Simulation summary

We ran HSE06 on K2LiP [Cmcm] and found that its calculated band gap is 1.6 eV.

We ran r2SCAN on L12 Pd3Ti [Pm-3m] (+2.4% equibiaxial strain in (111), other strain components zero) and found that its energy relative to the unstrained cell is 23.09 meV/atom and its mean in-plane stress, positive in tension is 9.747 GPa.

When Hg2CdTe3 (mercury cadmium telluride) [I4/mmm] is calculated with PBEsol, the density of states within about 0.2 eV of the Fermi level is 0.501 states/eV per atom.

When C5H9NO6S [P-1] is calculated with HSE06+D3 (remark: doubtful), the hole mass (harmonic mean over directions) is 8.178 m_e.

When LaCo2Zn2 intermetallic [I4/mmm] (keeping the LaPt2Zn2 lattice) is calculated with MACE-MPA-0 (machine-learned potential), the elastic constant C44 is 24.23 GPa, the Poisson's ratio (Hill average) is 0.248, the longitudinal speed of sound in a polycrystal is 3.026 km/s, the transverse speed of sound in a polycrystal is 1.752 km/s and the elastic Debye temperature is 214.0 K.

When C3H9ISn [P2_1/m] is calculated with HSE12, the calculated smallest direct gap is 5.137 eV.

When NbCu3 [Pm-3m] is calculated with PBEsol, the bulk modulus is 165 GPa.

When UIr2Ge2 [I4/mmm] (+2% biaxial strain in the (001) plane) is calculated with HSE06 (remark: not the ground state; doubtful), the volume is 18 Å³/atom.

We ran PBE0 on La4PtO8 (lanthanum platinum oxide) [Cmmm] (keeping the La4NiO8 lattice) and found that its calculated smallest direct gap is 4.271 eV.

When C12H8N2O4 [P-1] (at p = 4 GPa) is calculated with rVV10, the volume is 8 Å³/atom. In experiments on C12H8N2O4 (P-1) at ambient pressure, the volume is 9.78 Å³/atom (298 K, diffraction).

When K3MoTe4 (potassium molybdenum telluride) [I-43m] is calculated with MACE-MPA-0 (machine-learned potential), the volume is 40 Å³/atom.

We ran r2SCAN on VBiO3 (vanadium bismuth oxide) [Pm-3m] (remark: not the ground state) and found that its volume is 12 Å³/atom.